Calculated properties

| Formula | Symmetry | Case | Theory | Computed minimum vertical band gap [eV] | experimental value |
|---|---|---|---|---|---|
| orthorhombic tridymite (SiO2) | C2221 | (110) surface plane, 13.1 Å film | HSE06@PBE | 3.950 | bulk SiO2 (P42/mnm): optical gap 8.75 eV (single crystal, 290 K, optical absorption threshold) |